Calculated properties

The neutral C vacancy (next to 1 Nb, 2 Ta and 3 Ti) in Ti2NbTa2C5 (C2/m) (30-atom simulation cell) was studied in r2SCAN, where its density of states within about 0.4 eV of the Fermi level equals 0.297 states/eV per atom. A W substitutional on Ta in TaMoC2 (Imm2) (with 12.5% tungsten) was studied in r2SCAN, where its density of states within about 0.4 eV of the Fermi level equals 0.467 states/eV per atom. Within MACE-MPA-0 (machine-learned potential), Sn4SeSO6 (R3m) is found to have a bulk modulus of 70 GPa. TaNbSi2C4 (P-42m) was studied in r2SCAN+rVV10, where its density of states within about 0.4 eV of the Fermi level equals 0.534 states/eV per atom. C substituting for N (site 4 of 6) in Al3B5N8 (Cm) (1 in 16) was studied in PBEsol, where its substitution energy equals 4.31 eV. a zirconium(IV) oxide(100) slab (Pca21) (7.9 Å thick film) was studied in PBEsol, where its electron affinity equals 3.75 eV. Measurements on ZrO2 (phase not stated) find an electron affinity of 2.5 eV. P substituting for S (next to 1 Hg and 3 Mg) in MgHgS2 (R3m) (1 in 14) was studied in PET-OMat-S (machine-learned potential), where its substitution energy equals 2.43 eV. Within PBEsol, the neutral Zr vacancy in ZrCuSiP (P4/nmm) (32-atom simulation cell) is found to have a density of states within about 0.4 eV of the Fermi level of 0.261 states/eV per atom. Within optB86b-vdW, neutral interstitial As in Ta2Nb4AsP5 (Cm) (relative to the pure elements, supercell of 36 atoms) (remark: doubtful: it includes the strain energy of another functional's geometry) is found to have a formation energy of 4.56 eV. A (11-20) film of LiPt (thickness ≈ 8 Å, In substituted for the outermost Li) was studied in PBEsol, where its density of states within about 0.2 eV of the Fermi level equals 0.489 states/eV per atom. Within revPBE+D3(BJ), Al substituting for Hg (site 3 of 3) in HgZnS2 (P3m1) (1 in 9) (remark: doubtful: it includes the strain energy of another functional's geometry) is found to have a substitution energy of -1.67 eV. The (11-20) surface of In3GaN4 (R3m) (3.4 Å film) was studied in PBEsol, where its surface energy equals 1.17 J/m². Within MS2, an antifluorite dilithium selenide(110) slab (12.8 Å thick film) is found to have an ionization potential of 5.42 eV. ordered SnS1.5Se0.5 (P3m1) was studied in PBE+D3(BJ), where its lattice constant a equals 3.708 Å and its lattice constant c equals 11.70 Å. Within PBE+D3(BJ), a sheet of ε-indium(II) selenide (P-6m2) (3-layer stack) is found to have an electron affinity of 4.71 eV. In experiments on InSe (layered, R3m), the electron affinity is 4.45 eV (few layers). Within LDA, a niobium(II) oxide(110) slab (Pm-3m) (9.9 Å thick film) is found to have a surface energy of 3.08 J/m². An Al substitutional on Ni in YNi2Si2 (I4/mmm) (site fraction 1/10) was studied in PBEsol, where its density of states within about 0.4 eV of the Fermi level equals 0.527 states/eV per atom. a δ-hafnium(III) nitride(001) slab (9.1 Å thick film) was studied in PBE+rVV10L, where its work function equals 2.56 eV. Experimentally, HfN (Fm-3m) has a work function of 3.7 eV. Within SCAN, the (0001) surface of Li3Bi (P63/mmc) (16.9 Å film) (remark: doubtful: it includes the strain energy of another functional's geometry) is found to have a surface energy of 0.37 J/m². Within PBEsol, the (11-20) surface of InGaAs2 (P3m1) (10.4 Å film) is found to have a calculated smallest direct gap of 0.955 eV. Experiment gives Ga0.5In0.5As (alloy, F-43m) a band gap of 0.72 eV (polycrystal, 300 K, direct, n = 5e16 to 2.5e18 cm-3, photoconductivity). trigermanium tetranitride (I-43d) was studied in PBE, where its static dielectric constant equals 12.2. In the lab, Ge3N4 (phase not stated) shows a static permittivity of 6.5 (film). The neutral As vacancy in CsSr2AsCl2 (P-6m2) (relative to the pure elements, supercell of 24 atoms) was studied in MACE-MPA-0 (machine-learned potential), where its formation energy equals 3.11 eV. Within MACE-MPA-0 (machine-learned potential), a Sr substitutional on Sc in double perovskite Ba2ScNbO6 (Fm-3m) (site fraction 1/4) is found to have a substitution energy of 4.88 eV. Within PET-OMAD-S (machine-learned potential), W substituting for Zr in ZrFePdSi2 (I-4m2) (1 in 5) is found to have a substitution energy of 3.50 eV.